Computed values

At the HISS level, L12 Ru₃Nb shows a density of states within about 0.4 eV of the Fermi energy of 0.811 states/eV per atom.
According to PBEsol+D3(BJ), the ZnMgO₂(001) surface (space group I4₁/amd, tetragonal) (slab thickness = 10.6 Å) has a theoretical direct band gap of 2.845 eV. Experimentally, ZnMgO2 (alloy, P63mc) has a band gap of 4.5 eV (film).
According to CAM-B3LYP, a neutral Au-on-Sb antisite in Ba2AuSb (space group Fm-3m) (32-atom cell) (remark: doubtful) has a theoretical widest gap in the density of states around EF of 1.563 eV, a theoretical gap between the highest occupied and lowest unoccupied levels of 1.563 eV and a net spin magnetization integrated over the cell of 2 Bohr magnetons.
At the PBEsol level, the IrHf₂(100) surface (space group I4/mmm, tetragonal) (slab thickness = 4.9 Å) shows a work function of 4.11 eV.
According to r²SCAN, the NiCoZrHf(110) surface (space group Amm2, orthorhombic) (slab thickness = 3.8 Å) has a nearest-neighbor distance averaged over all atoms of 2.375 Å, a distance between the top and bottom atomic planes of the slab of 2.440 Å and a minimum distance between any two atoms of 2.315 Å.
At the PBEsol level, Zr5Se4 (space group I4/m) shows a V/N of 21.4 Å³ per atom.
At the SevenNet-l3i5 (machine-learned potential) level, the (101) surface of La2Cu2Ga (space group P4/mbm) (5.2 Å film) shows a surface energy per unit area of 0.64 J/m^2.
At the HSE06 level, the Al₂NiTi(112̄0) surface (space group P3m1, trigonal) (slab thickness = 5.6 Å) shows a density of states within about 0.2 eV of the Fermi energy of 0.425 states/eV per atom.